Simulation summary

- SnGe (space group P63mc, hexagonal), +2.4% biaxial strain in the (11-20) plane: PET-OMAD-S (machine-learned potential) energy relative to the unstrained cell 9.331 meV/atom, mean in-plane stress, positive in tension 2.163 GPa
- A-type Eu2O3 (space group P-3m1, trigonal): MACE-MPA-0 (machine-learned potential) volume 15.0 Å³/atom; vs experimental value: Eu2O3 (Ia-3): volume = 16.05 Å³/atom (diffraction)
- 1T-SnSe2, -1% biaxial strain in the (0001) plane: LDA energy relative to the unstrained cell 1.868 meV/atom, mean in-plane stress, positive in tension -1.233 GPa
- Sc2InAl2N5 (space group R-3m, rhombohedral): LDA hole mass (harmonic mean over directions) 0.647 m_e
- ScAl3O6 (space group R3, rhombohedral), +2.4% uniaxial strain along [0001]: MACE-MPA-0 (machine-learned potential) lowest optical phonon at the zone centre (negative if imaginary) 221.2 cm⁻¹
- GeSb2SeTe3 (space group Imm2, orthorhombic): PBEsol volume 30.0 Å³/atom
- Hf3TiO8 (space group C222, orthorhombic): PBEsol energy of formation -3.51 eV/atom
- ZrPdSn (space group F-43m): MACE-MPA-0 (machine-learned potential) volume 21.8 Å³/atom; vs experimental value: volume = 21.05 Å³/atom (diffraction)
- hexagonal Gd2O3 (space group P-3m1): r2SCAN volume 14.2 Å³/atom; vs experimental value: Gd2O3 (Ia-3): volume = 15.70 Å³/atom (diffraction)
- CdHgSe2 (space group P3m1, trigonal), +0.5% biaxial strain in the (0001) plane: PET-MAD-S 1.6 (machine-learned potential) volume 29.5 Å³/atom
- Ag2CoSnS4 (space group Fmm2, orthorhombic): SCAN (remark: doubtful: it includes the strain energy of another functional's geometry) energy of formation -0.34 eV/atom
- MgZn3O4 (space group Pmm2, orthorhombic), +0.75% biaxial strain in the (001) plane: HSE06@PBE calculated smallest direct gap 2.900 eV; vs experimental value: MgZn3O4 (alloy, P63mc): band gap = 3.83 eV (film, optical absorption)
- WFe2B3 (space group Amm2): r2SCAN calculated band gap 0.00 eV
- RuCoTiSi6 (space group I4mm): PET-OMat-S (machine-learned potential) (remark: without LO-TO splitting) top optical phonon 404 cm-1
- SnSi5Ge6 (space group C2, monoclinic): GFN1-xTB (tight binding) calculated smallest direct gap 0.519 eV
- rock salt YN: PBEsol longitudinal speed of sound in a polycrystal 7.573 km/s, transverse speed of sound in a polycrystal 4.641 km/s, elastic Debye temperature 628.4 K
- WMo2N3 (space group P-6m2), +1% biaxial strain in the (11-20) plane: LDA density of states within about 0.4 eV of the Fermi level 0.486 states/eV per atom
- Cr3Si-type Mo3Si: r2SCAN (remark: without LO-TO splitting) top optical phonon 339 cm-1
- MnAu2 (space group I4/mmm, tetragonal): revPBE density of states within about 0.2 eV of the Fermi level 0.329 states/eV per atom, mean Fermi velocity 8.142 10⁵ m/s, spin polarisation near the Fermi level -10.52 %, largest spin moment on one atom 4.138 μB; vs experimental value: ordered moment = 3.5 μB (for Mn)
- double perovskite Ba2CoMoO6: r2SCAN density of states within about 0.2 eV of the Fermi level 0.467 states/eV per atom, spin polarisation near the Fermi level -100 %, largest spin moment on one atom 2.713 μB; vs experimental value: ordered moment = 2 μB (for Co, 4 K, neutron diffraction)
- Pb2MgH6 (space group I4/mmm, tetragonal): PET-OMAD-S (machine-learned potential) volume 11.6 Å³/atom
- LaPt2GeSi (space group Pmm2, orthorhombic), +3% biaxial strain in the (100) plane: PBEsol lattice constant a 4.197 Å, lattice constant b 4.453 Å, lattice constant c 10.21 Å, density 10.96 g/cm³, mean distance to the nearest neighbour 2.637 Å, shortest distance from Si to its first shell of neighbours 2.455 Å
- CdZnS2 (space group P3m1, trigonal): PBE0 calculated smallest direct gap 3.006 eV
- B2 TiCu (space group Pm-3m, cubic): LDA mean Fermi velocity 2.052 10⁵ m/s, largest spin moment on one atom 0.243 μB